Q: What does r2SCAN give for Nb₇TaN₈ (Pmm2)?
A: The volume is 10.7 Å³/atom.

Q: What does r2SCAN give for SnIn (P6₃/mmc)?
A: The volume is 29.0 Å³/atom.

Q: What does SevenNet-l3i5 (machine-learned potential) give for Zr₃CN₂ (P3̄m1)?
A: The volume is 12.6 Å³/atom.

Q: What does PBE+D3(BJ) give for Al₂B₂N₃P (P3m1)?
A: The volume is 12.9 Å³/atom.

Task: estimate the PBE result for In₅PSb₄ (R3m) (-2.25% strain applied along the [0001] axis).
Answer: volume 34.0 Å³/atom

In experiments on unstrained ZrO2 (P42/nmc), the volume is 11.13 Å³/atom (diffraction).
Q: What does rigid-ion Morse (force field) give for tetragonal zirconium oxide (-0.75% strain applied along the [110] axis) (remark: doubtful)?
A: The volume is 10.9 Å³/atom.

Q: What does LDA give for Sn5MgS6 (P4mm)?
A: The volume is 23.4 Å³/atom.

Experimentally, unstrained C (Fmmm) has a volume of 8.74 Å³/atom (diffraction).
Task: estimate the rev-vdW-DF2 result for C (carbon) (Fmmm) (+2% strain applied along the [100] axis).
Answer: volume 8.9 Å³/atom

Q: What does r2SCAN give for IrCu2Al3 (Fmm2)?
A: The volume is 13.7 Å³/atom.

Measurements on RuSe2 (Pa-3) find a volume of 17.41 Å³/atom (diffraction).
Task: estimate the LDA result for RuSe₂ (ruthenium diselenide) (P6₃/mmc).
Answer: volume 19.0 Å³/atom

Q: What does r2SCAN give for PtCuSb (F4̄3m)?
A: The volume is 18.9 Å³/atom.

Q: What does MACE-MPA-0 (machine-learned potential) give for Ru₈Nb₃Ti (P4̄m2)?
A: The volume is 15.5 Å³/atom.

Q: What does PET-OMat-S (machine-learned potential) give for Li₃FeN₂ (lithium nitridoferrate(III)) (Ibam)?
A: The volume is 9.1 Å³/atom.

Measurements on unstrained SbBr3 (P212121) find a volume of 34.39 Å³/atom (diffraction).
Q: What does PBE+D3(BJ) give for SbBr3 (C2/m) (-0.8% uniaxial strain along [100])?
A: The volume is 33.7 Å³/atom.

Q: What does r2SCAN give for NiCo₂Si₆ (P3̄m1) (pressurized to 16 GPa)?
A: The volume is 11.7 Å³/atom.

Task: estimate the LDA result for NbTaC (P2/m).
Answer: volume 13.5 Å³/atom

As measured, unstrained MoN (P63mc) has a volume of 10.01 Å³/atom (diffraction).
Q: What does PET-OMat-S (machine-learned potential) give for MoN (molybdenum mononitride) (P6₃/mmc) (ε_biax = +3% in the (0001) plane)?
A: The volume is 10.5 Å³/atom.

Q: What does SevenNet-0 (machine-learned potential) give for maslovite (BiPtTe) (ε_biax = -0.5% in the (001) plane)?
A: The volume is 25.6 Å³/atom.

Task: estimate the WC result for Nb₄P₂O (P6̄m2).
Answer: volume 15.5 Å³/atom

In experiments on WC (P-6m2), the volume is 10.32 Å³/atom (diffraction).
Task: estimate the LDA result for hexagonal tungsten monocarbide.
Answer: volume 10.1 Å³/atom

Task: estimate the PET-OMAD-S+D3(BJ) (machine-learned potential) result for AlSc₅N₆ (C2/m) (+2.25% strain applied along the [100] axis).
Answer: volume 10.6 Å³/atom

Task: estimate the MACE-MPA-0 (machine-learned potential) result for SnTiSr₂O₆ (Amm2).
Answer: volume 13.2 Å³/atom

Task: estimate the WC result for AlGaN₂ (P4/mmm) (ε_biax = -0.8% in the (001) plane).
Answer: volume 8.9 Å³/atom

Q: What does SevenNet-l3i5 (machine-learned potential) give for HgCd₄Te₅ (Imm2) (+1.5% strain applied along the [100] axis)?
A: The volume is 36.7 Å³/atom.